Calculations on H2 Li2 O5 Se1 (#4) (ε_[001] = -1.6%, uniaxial) with GGA-PBEsol yield a calculated minimum direct band gap of 4.167 eV.
With SevenNet-l3i5 (machine-learned potential), we obtain for Cd2SSe (R3m) (R3m order with 25% unlike pairs) a formation enthalpy of -0.63 eV atom⁻¹.
With GGA-PBE, we obtain for PdCo5 (P-6m2) (+2.4% biaxial strain in the (11-20) plane, other dimensions held) (remark: doubtful) a total energy per atom referenced to zero strain of 17.35 meV per atom.
With MACE-MPA-0 (machine-learned potential), we obtain for Al1 La2 Ni1 O6 (#12) a minimum optical phonon frequency ω_min at the Γ point (imaginary modes negative) of 74.49 cm-1.
Calculations on ordered Ga1.5Al0.5NP (#35) (biaxially strained by +1.2% in the (001) plane) with GGA-PBEsol yield a total energy per atom referenced to zero strain of 2.316 meV per atom and an average in-plane normal stress (+ tensile, − compressive) of 2.052 GPa.
Calculations on Bi1 Hf1 Na1 O6 Ti1 (#216) with r²SCAN (remark: doubtful) yield a harmonic average of the effective mass of holes over crystal directions of 1.598 mₑ.
With rigid-ion Morse (force field), we obtain for TiGeO4 (P21/c) (-3% uniaxial strain along [100]) a total energy per atom referenced to zero strain of 9.944 meV per atom and an axial stress under uniaxial loading (tensile positive) of -10.82 GPa.
Calculations on Ta1 Te4 (#124) (biaxially strained by -3.6% in the (001) plane, cell otherwise fixed) with GGA-PBE (remark: without LO-TO splitting) yield a maximum zone-center phonon frequency (no LO-TO splitting) of 181 cm-1.
With PET-OMAD-S (machine-learned potential), we obtain for ZrTa5C6 (P2/m) (remark: without LO-TO splitting) a maximum zone-center phonon frequency (no LO-TO splitting) of 690 cm-1.
Calculations on As2 Mg3 (#224) with GGA-PBE yield a calculated band gap of 0.53 eV. In the lab, As2 Mg3 (cubic, Ia-3) shows a band gap of 2.6 eV.
With EAM (force field), we obtain for Co1 Cu2 Pt1 (#10) a minimum optical phonon frequency ω_min at the Γ point (imaginary modes negative) of 83.75 cm-1.
With GGA-PBEsol, we obtain for Ga1 Sb1 (#71) (remark: doubtful: differences from other cells or methods may come from unequal k-meshes, smearings or other settings) a K0 of 63 GPa. When Ga1 Sb1 (F-43m) is measured, the bulk modulus is 56 GPa (polycrystal, 298 K).
Calculations on Ge1 Ni3 Pt1 Si3 (#6) (biaxially strained by +2% in the (001) plane, cell otherwise fixed) with GGA-PBE yield an average DOS within approximately ±0.2 eV of the Fermi level of 0.297 states/eV per atom.
With r2SCAN0, we obtain for Ge1 Hf1 O4 (#65) a calculated minimum direct band gap of 4.348 eV.
With HSE06@PBE, we obtain for ordered LiAl0.5In0.5Te2 (#82) a calculated minimum direct band gap of 2.580 eV.
With PBE+D3(BJ), we obtain for ordered WS1.5Se0.5 (#164) (P-3m1 configuration, 5% heteroatomic pairs) a calculated band gap of 0.70 eV.
With GFN1-xTB (tight binding), we obtain for C3 Ge2 Si4 Sn1 (#160) a V/N of 15.9 Å3/atom.
With GGA-PBE, we obtain for Al1 Bi3 O6 (#146) a CBM effective mass of 1.31 mₑ.
With GGA-PBE, we obtain for C5 Nb1 Si4 (#156) (remark: doubtful: it includes the strain energy of another functional's geometry) a formation enthalpy of -0.07 eV atom⁻¹.
Calculations on NaMgAs (P4/nmm) with PET-OMat-S (machine-learned potential) yield a Hill shear modulus of 19.21 GPa, a Hill Young's modulus EH of 48.14 GPa, a single-crystal elastic constant C11 of 71.80 GPa, a single-crystal elastic constant C12 of 6.71 GPa, a single-crystal elastic constant C13 of 18.60 GPa and a single-crystal elastic constant C33 of 60.61 GPa.
With GGA-PBE, we obtain for ordered In0.75Al0.25As (#8) (ε_[100] = -2%, uniaxial) a longest In bond length in the first coordination shell of 2.696 Å and an average lateral strain of 0.467 %.
Calculations on Al3Nb3C4 (P-3m1) (at 5 GPa) with GGA-PBEsol yield a V/N of 12.2 Å3/atom.
With DFT-LDA, we obtain for Au1 Ge2 Sb1 Te5 (#156) an average DOS within approximately ±0.2 eV of the Fermi level of 0.586 states/eV per atom.
Calculations on C15 CaNi2 (Fd-3m) (+2.4% biaxial strain in the (001) plane, other dimensions held) with GGA-PBE yield a calculated band gap of 0.00 eV. Experimentally, unstrained CaNi2 (Fd-3m) has a band gap of 0 eV (a metal, no gap).